Computed values

crystal & space group & case & functional & remark & result & measured \\
\hline
LaAu$_{2}$Ge$_{2}$ & I4/mmm, #139 & - & PBE0 & - & E$_{form}$ -0.67 eV per atom & - \\
scheelite-type SrMoO4 & I41/a & - & PBE+U & - & calculated direct gap E$_{g}$^dir 3.75 eV & - \\
GdPdBi & F-43m & - & BEEF-vdW & - & average volume per atom 26.8 Å³/atom & - \\
PdSe & P4$_{2}$/mbc, #135 & - & vdW-DF-cx & - & average volume per atom 19.8 Å³/atom & volume = 19.50 Å³/atom (153 K, diffraction) \\
ZrAu$_{2}$ & I4/mmm, #139 & - & MS2 & - & a-axis length 3.545 angstrom; c-axis lattice parameter 8.751 angstrom & a = 3.544, c = 8.732 Å (MoSi2 type) \\
monoclinic Cu2GeS3 & Cc & - & r²SCAN & - & E$_{form}$ -0.41 eV per atom & formation enthalpy = -214 kJ/mol, or -0.369 eV per atom (by electromotive force measurements) \\
Na$_{2}$Ti$_{6}$O$_{13}$ & C2/m, #12 & - & LDA & - & a-axis length 14.839 angstrom; b 3.691 angstrom; c-axis lattice parameter 9.084 angstrom; crystallographic angle β 98.41 deg & - \\
LiNb$_{3}$O$_{8}$ & P2$_{1}$/c, #14 & - & HSE06+D3 & - & a-axis length 7.394 angstrom; b 4.969 angstrom; c-axis lattice parameter 15.148 angstrom; crystallographic angle β 107.52 deg & a = 7.459, b = 5.034, c = 15.27 Å (crystal structure determination, on the paper's own axes) \\
orthorhombic CaZrO$_{3}$ & - & - & SCAN & - & a-axis length 5.766 angstrom; b 7.996 angstrom; c-axis lattice parameter 5.574 angstrom & a = 4.02 Å (perovskite, pseudocubic cell, on the paper's own axes) \\
MgO & Fm-3m & - & r²SCAN+D4 & - & a-axis length 4.194 angstrom & a = 4.212 Å (single crystal) \\
VOCl & Pmmn, #59 & - & BEEF-vdW & - & E$_{form}$ -1.89 eV per atom & formation enthalpy = -607 kJ/mol (298.15 K) \\
spinel CdCr$_{2}$S$_{4}$ & Fd$\bar{3}$m, #227 & on the r2SCAN structure & G0W0 from r²SCAN+U with spin-orbit coupling & - & calculated band gap E$_{g}$ 2.33 eV & optical gap = 1.6 eV (spinel, 298 K) \\
1T-CrTe2 & P-3m1 & - & revPBE+D3 & D3 may have made this false & E$_{form}$ -0.34 eV per atom & - \\
Bi$_{4}$O$_{3}$(BO$_{3}$)$_{2}$ & P2$_{1}$/c, #14 & - & B3LYP & - & E$_{form}$ -1.71 eV per atom & - \\
B2 IrAl & Pm$\bar{3}$m, #221 & - & PBE & - & E$_{form}$ -0.93 eV per atom & formation enthalpy = -185.5 kJ/mol (powder, direct synthesis calorimetry) \\
calcite-type FeBO$_{3}$ & - & - & r²SCAN+U & - & Fe spin moment 4.05 μB & ordered moment = 4.7 μB (for Fe, 77 K) \\
CuAs$_{2}$O$_{4}$ & P4$_{2}$/mbc, #135 & - & r²SCAN+rVV10 & - & elastic stiffness c33 171 GPa; elastic stiffness c44 17.7 GPa; elastic stiffness c66 31.9 GPa & - \\
LaB$_{6}$ & Pm$\bar{3}$m, #221 & - & r²SCAN+D3 & - & a-axis length 4.138 angstrom & a = 4.156 Å (cubic hexaboride) \\
half-Heusler TiNiSn & - & - & vdW-DF-cx & - & average volume per atom 16.9 Å³/atom & volume = 17.44 Å³/atom (diffraction) \\
Na$_{2}$In$_{2}$GeS$_{6}$ & Cc, #9 & - & PBEsol & - & calculated band gap E$_{g}$ 2.27 eV & band gap = 3.17 eV (powder, 298 K, UV-vis diffuse reflectance) \\
YMnO3 & P63cm & - & optB86b-vdW & - & E$_{form}$ -2.86 eV per atom & - \\
RbTiO(PO$_{4}$) & Pna2$_{1}$, #33 & - & LDA & - & B$_{0}$ 93 GPa & - \\
monoclinic Li$_{2}$ZrO$_{3}$ & - & - & MS2 & - & a-axis length 5.341 angstrom; b 9.018 angstrom; c-axis lattice parameter 5.376 angstrom; crystallographic angle β 111.78 deg & a = 5.427, b = 9.031, c = 5.423 Å (powder X-ray diffraction, on the paper's own axes) \\
type-I clathrate Ba$_{4}$Au$_{3}$Ge$_{20}$ & - & - & MS2 & - & average volume per atom 23.0 Å³/atom & volume = 23.32 Å³/atom (diffraction) \\